Calculated properties

crystal & space group & system & method & remark & result & measured \\
\hline
Mg2Pd3Au3 & P21/m & 2 + 2 superlattice & DFT-LDA & - & N(E) within ~0.4 eV of E_F 0.372 states/eV per atom & - \\
Rb2MnBr4 & I4/mmm & - & PET-OMat-S (machine-learned potential) & not the ground state & atomic volume 35.9 Å³ per atom & - \\
CsKTlGaPb2 & Pmm2 & 1/1 superlattice & DFT-LDA & - & calculated band gap 0.00 eV & - \\
Na2ZnFeF6 & Amm2 & 2/2 superlattice & MACE-MPA-0 (machine-learned potential) & - & bulk modulus B 55 GPa & - \\
Fe3Pt4Ni & I4/mmm & - & HSE & doubtful: the cells may be in different spin or electronic states, so their differences needn't come from the stated change & net magnetic moment μ 1.60 μB per atom & - \\
Pb2SeS & P4/mmm & 3 + 3 superlattice & HSE & - & calculated band gap 0.76 eV & PbS0.5Se0.5 (alloy, Fm-3m): band gap 0.33 eV (300 K) \\
Pt2Rh2CuAl3 & Pmm2 & 2/2 superlattice & r²SCAN & - & density 11.34 g/cm^3; average nearest-neighbor distance ⟨d_NN⟩ 2.571 angstrom; unit-cell edge length a 3.241 angstrom; b-axis lattice constant 8.166 angstrom; length of lattice vector c 8.198 angstrom; mean interatomic distance between rhodium and its 8 nearest neighbouring atoms 2.594 angstrom & - \\
HfZrTiRuN4 & Pm & 2/2 superlattice & r²SCAN & - & mean interatomic distance between titanium and its 6 nearest neighbouring atoms 2.189 angstrom; mean interatomic distance between ruthenium and its 6 nearest neighbouring atoms 2.189 angstrom & - \\
Mg4Ta2Pd3Pt3 & P4/mmm & 1/1 superlattice & GGA-PBEsol & - & ΔH_f -0.67 eV/atom & - \\
ZrTiCl4Br4 & P-1 & 2 + 2 superlattice & r2SCAN+D3(BJ) & doubtful & hole eff. mass (directional harmonic avg.) 1.459 m_e & - \\
boron monoselenide & - & 2D form, parallel bilayer, Se-on-Se stacking & PET-OMAD-S+D3(BJ) (machine-learned potential) & - & bilayer E_bind per unit area 0.376 J/m2 & - \\
Bi2TaNbO8 & P2 & 1 + 1 superlattice & r²SCAN & - & ΔH_f -2.38 eV/atom & - \\